Experiment gives Ba0.5Sr0.5TiO3 (alloy, Pm-3m) an optical gap of 3.96 eV (film).
Task: estimate the PBE result for BST50 (Fm-3m) (biaxially strained by +1.5% in the (110) plane).
Answer: computed energy gap 1.64 eV

Q: What does PBEsol give for Cd2S3SeZn2 (P3m1) (biaxially strained by -1.5% in the (0001) plane) (remark: without LO-TO splitting)?
A: The ω_max(Γ) is 337 1/cm.

Q: What does PBEsol give for Au3In2Ag (C2/m) (at 6 GPa)?
A: The mean density of states in a window of roughly ±0.2 eV centred on E_F is 0.274 states/eV per atom.

Q: What does HSE06 give for BrMg2P (P3m1)?
A: The computed smallest direct gap is 2.630 eV.

Q: What does PBE+D3(BJ) give for Janus SSeSn (P3m1)?
A: The volume is 24.0 Å³/atom.

Q: What does bond-order (force field) give for CdZn4Te5 (I-4m2) (+1.5% biaxial strain in the (001) plane)?
A: The volume is 28.9 Å³/atom.

Q: What does PBE0 give for GaAlN2 (P3m1)?
A: The computed energy gap is 4.66 eV.

Q: What does PBE give for molybdenum (+1.5% biaxial strain in (001), no Poisson relaxation)?
A: The mean density of states in a window of roughly ±0.2 eV centred on E_F is 0.637 states/eV per atom, the average Fermi velocity is 7.613 10⁵ m/s and the average in-plane stress (σ_xx + σ_yy)/2 (tensile > 0) is 8.722 GPa.

Q: What does rev-vdW-DF2 give for C2PbSi2Sn (P3m1)?
A: The cell length a is 3.155 Å, the cell length c is 11.74 Å, the ρ is 6.665 g/cm³, the avg. NN distance r_NN is 2.121 Å, the min. Pb–1NN distance is 2.811 Å and the longest Pb–X distance (X = first-shell neighbor) is 3.155 Å.

In experiments on TiN (Fm-3m), the volume is 9.49 Å³/atom (diffraction).
Q: What does PET-MAD-S 1.6 (machine-learned potential) give for titanium nitride (P63/mmc)?
A: The volume is 9.5 Å³/atom.

Q: What does PBE give for beta-tellurium trioxide ([0001]–[11-20] shear strain: +3.38%)?
A: The lowest zone-center optical phonon frequency (negative if imaginary) is 171.7 1/cm.

Q: What does GW (G0W0@LDA) give for cubic rubidium zinc fluoride (biaxially strained by -1% in the (110) plane)?
A: The computed energy gap is 7.63 eV.

Task: estimate the LDA result for zirconium titanium niobium nitride (ZrTiNb4N6) (C2) (under 6 GPa pressure).
Answer: mean density of states in a window of roughly ±0.4 eV centred on E_F 0.376 states/eV per atom

Task: estimate the GFN1-xTB (tight binding) result for indium aluminum phosphide (In4AlP5) (R3m).
Answer: G_VRH 26.41 GPa, E_VRH 70.08 GPa, elastic modulus C11 105.8 GPa, elastic modulus C12 50.81 GPa, elastic modulus C13 44.27 GPa and elastic modulus C33 117.3 GPa

Q: What does PBEsol give for MnCoNi6 intermetallic (Pmm2) (under uniaxial strain of +2% in the [010] direction, other dimensions fixed)?
A: The mean density of states in a window of roughly ±0.2 eV centred on E_F is 1.198 states/eV per atom, the spin polarisation in the vicinity of the Fermi level is -57.80 %, the largest on-site spin moment is 3.086 μ_B, the E_strain is 4.402 meV/atom and the σ (uniaxial, tension positive) is 6.362 GPa.

Task: estimate the r2SCAN result for CN2Ta2Ti (P-6m2).
Answer: magnetization M 0.24 μB/atom